Calculated properties

| compound | space group | system | method | remark | result | expt. |
|---|---|---|---|---|---|---|
| Cs₂LiTaO₄ | Pca2₁, no. 29 | gap: HSE06, wavelength: 470, thickness: 500 | r2SCAN with independent particles and HSE06's gap, at 470 nm | - | refractive index n at 470 nm (below the direct band gap) 1.81; Δn at 470 nm (for hν < direct Eg) 0.002 | - |
| BaYAlTiO₆ (001) surface | Cm, no. 8 | - | r²SCAN | - | surface energy 1.31 J m-2 | - |
| HfNbC₂ | P6₃/mmc, no. 194 | - | r²SCAN | - | bulk modulus B0 272 GPa | - |
| CuTi₆Nb₃O₂₀ | P2/c, no. 13 | NM calculation | HSE06 | - | mean atomic volume 10.7 A^3/atom | - |
| LiZnGe | F-43m | - | PBEsol | - | mean atomic volume 16.6 A^3/atom | LiZnGe (P-6m2): volume 16.49 Å³/atom (diffraction) |
| Ac₂MnO₄ | P4₂/ncm, no. 138 | - | r²SCAN | - | largest atom-resolved magnetic moment 3.95 μ_B; μ0M 0.00 T; energy advantage of parallel spin alignment over the best alternative arrangement -73 meV per magnetic atom | - |
| Cu₃Sn | I4/mmm, no. 139 | - | r²SCAN | - | root mean square Fermi velocity 11.14 10⁵ m/s; plasma energy along the a direction 7.70 eV; b-axis plasma energy ħω_p 7.70 eV; ωp (E ∥ c) 7.46 eV | - |
| Fe3Al2B2 | Cmmm | - | r²SCAN | the magnetic order is undecided | largest atom-resolved magnetic moment 1.78 μ_B; μ0M 0.00 T; magnitude of the spin polarization at the Fermi level 0.00 %; energy advantage of parallel spin alignment over the best alternative arrangement -1 meV per magnetic atom | - |
| ordered TlIn₀.₅Ga₀.₅Te₂ | I-42m, no. 121 | temperature: 600, bands: hse06, carriers: electrons, doping: 19 | AMSET without the carriers' screening of phonons (r2SCAN's bands fitted to HSE06's, with spin-orbit coupling) | - | n-type Seebeck coefficient S (10¹⁹ cm⁻³, 600 K, AMSET) -412 uV/K; maximum n-type power factor at 600 K (AMSET) 18.4 μW/(cm K²); AMSET-calculated best-axis power factor (PF) at 600 K, maximized over electron concentration 24.8 μW/(cm K²); ratio of the maximum n-type power factor along the best axis to the worst-axis power factor at the same carrier concentration (AMSET, 600 K) 1.6; peak n-type ZT at 600 K with an assumed lattice thermal conductivity 0.70 | - |
| BaGeAs₂ | C2/c, no. 15 | - | HSE06+D3 | - | mass per unit volume 5.77 g/cc; formation energy with respect to competing phases 98 meV/atom | - |
| Cu₇Ni₂Te₁₂ | P-31m, no. 162 | - | r2SCAN+rVV10 | - | net spin moment 0.00 μ_B/atom | - |
| ordered Zr₀.₅Ti₀.₅RuRhAl | P-4m2, no. 115 | temperature: 300 | r²SCAN | - | Γ_4ph/Γ_total of heat-carrying phonons at room temperature (r2SCAN, BTE) 3.0 %; phonon mean-free-path at a normalised accumulated thermal conductivity of 0.5 at room temperature (Peierls–Boltzmann equation, r²SCAN) 53.0 nm | - |
| K₃LiCuSiAs₃ | P-6, no. 174 | - | r2SCAN+rVV10 | - | mean atomic volume 25.2 A^3/atom | - |
| SrZrSe₃ | Pnma, no. 62 | - | r2SCAN+rVV10 | - | mass per unit volume 5.36 g/cc; formation energy with respect to competing phases 0 meV/atom; atomization energy per atom 5.10 eV atom⁻¹ | - |
| C₈H₁₀BN | P2₁, no. 4 | - | HSE06 | - | computed E_gap 2.14 eV | - |
| LiZn₂AlS₄ (103) surface | I-4, no. 82 | - | r²SCAN | - | surface energy 0.71 J m-2 | - |
| Ag2Cr3Hf4Si3O24 | R32 | - | HSE06 | - | computed minimum vertical gap between the valence and conduction bands 2.84 eV | - |
| ThV₂O₆ | C2/m, no. 12 | temperature: 300 | Boltzmann equation in PET-OMat, on a structure that the potential relaxed and DFT didn't | - | proportion of lattice thermal conductivity due to interband phonon tunnelling at room temperature (Boltzmann transport, machine-learned interatomic potential) 7.04 %; Γ_4ph/Γ_total of heat-carrying modes (300 K, BTE, ML potential) 6.7 %; phonon mean free path at 50% cumulative lattice thermal conductivity at room temperature (BTE, machine-learning potential) 45.4 nm; lattice thermal conductivity κa at room temperature (Boltzmann transport, ML potential) 4.30 W/mK; κL along b at room temperature (BTE, MLIP) 6.13 W/mK; c-axis κ_lat at room temperature from Boltzmann transport with a machine-learned force field 4.52 W/mK | - |
| NbSiTe | P4/nmm, no. 129 | - | r2SCAN+D4 | - | shear modulus 33 GPa; modulus of elasticity in tension 83 GPa | - |
| Zn(NO₂)F₃ | P6₃/m, no. 176 | - | r2SCAN+rVV10 | - | shear modulus 12 GPa; modulus of elasticity in tension 33 GPa | - |
| CaTiGeO5 | C2/c | - | HSE06+D3 | - | mean atomic volume 11.8 A^3/atom | - |
| ordered Ge₀.₁₂₅Si₀.₈₇₅C | P6₃mc, no. 186 | - | HSE06 | - | net spin moment 0.00 μ_B/atom | - |
| LiBF₄ (112) surface | Cmcm, no. 63 | - | r2SCAN+rVV10 | - | surface energy 0.31 J m-2 | - |
| NiMnCr₂O₆ | R3, no. 146 | temperature: 300 | Boltzmann equation in r2SCAN+U | without scattering by spins | κl,avg at room temperature from r²SCAN+U 26.6 W/mK; smallest principal value of the lattice thermal conductivity tensor at room temperature from the Boltzmann transport equation with r²SCAN+U 25.94 W/mK; lattice thermal conductivity anisotropy κ_max/κ_min at room temperature (r2SCAN+U, BTE) 1.07 | - |